Within PET-OMat-S (machine-learned potential), Sr$_2$PdWO$_6$ in Fm$\bar{3}$m, cubic is found to have a volume of 14 Å³ per atom.
TiMoS$_4$ in P$\bar{6}$m2, hexagonal (at 6 GPa) was studied in PBE+D3(BJ), where its volume equals 16 Å³ per atom.
Within PBE, Na$_5$Cl$_3$I$_2$ in C2/m, monoclinic is found to have a volume of 28 Å³ per atom.
Mn$_3$PdN in P$\bar{4}$m2, tetragonal was studied in PBE, where its volume equals 12 Å³ per atom. Measurements on Mn3PdN (Pm-3m) find a volume of 12.60 Å³/atom (diffraction).